First-principles data

formula  space group  system  experiment  functional  remark  volume [Å³/atom]
OsTaLiGe  No. 216  -  -  mBEEF  -  14
YScIn2N4  R-3m  +1.6% uniaxial strain along [0001]  -  r²SCAN  -  13
InB$_3$Sb$_4$  No. 160  P = 10 GPa  -  HSE12  -  19
Ca$_6$Se$_4$S  No. 5  -  -  HSE06  -  28
hafnium digermanide (HfGe$_2$)  No. 70  -  HfGe2 (Cmcm): volume 18.03 Å³/atom (diffraction)  r²SCAN  -  18
alpha-silicon nitride  -  (11$\bar{2}$0) in-plane biaxial strain of +3%  unstrained Si3N4 (P31c): volume 10.49 Å³/atom (diffraction)  PBEsol  -  11
ordered Mg$_{0.6}$Zn$_{0.4}$Se  No. 119  -  -  LDA  -  24
KFrCl$_2$  No. 166  -  -  r²SCAN  -  38
Ru$_2$TaGe  No. 225  -  -  TM  -  15
titanium disulfide (TiS$_2$)  No. 61  -  TiS2 (C2/m): volume 39.12 Å³/atom (diffraction)  GFN1-xTB (tight binding)  -  17
dipotassium disulfide (KS)  No. 194  -  -  PBEsol  -  29
SnCu$_4$SiS$_6$  No. 8  -  -  MS0  -  19
BiAu$_2$In  No. 59  -  -  BEEF-vdW  -  26
nickel orthosilicate (Ni$_2$SiO$_4$)  No. 227  (111) in-plane biaxial strain of -1.5%  unstrained Ni2SiO4 (Fd-3m): volume 9.30 Å³/atom (296 K, diffraction)  r²SCAN  -  9
CdSiF$_6$  No. 148  -  -  r²SCAN  -  12
PtSnS$_4$  No. 164  P = 1 GPa  -  SevenNet-0+D3(BJ) (machine-learned potential)  -  19
Mo$_2$WTaC$_4$  No. 10  -  -  r²SCAN  -  11
B2 MgAu  -  (001) in-plane biaxial strain of +2.25%  unstrained MgAu (Pm-3m): volume 17.31 Å³/atom (diffraction)  HSE12+SOC  doubtful: the k-mesh, or the interpolation on it, may be too coarse  18
SnAg$_2$MgSe$_4$  No. 111  ε_[001] = -1.5%, uniaxial  -  PBEsol  -  27
ordered In$_{0.25}$Ga$_{0.75}$N  No. 160  -  -  PET-OMat-S (machine-learned potential)  -  13
ordered HgSe$_{0.8}$Te$_{0.2}$  No. 160  ε_[0001] = -2.4%, uniaxial  -  PBEsol  -  30
Al$_2$ZnSiN$_4$  No. 6  -  -  PBEsol  -  10
Cu$_2$MgGeSeTe$_3$  No. 8  -  -  HSE06  -  27
Pt3Au2  P-3m1  -  -  r2SCAN+SOC  -  16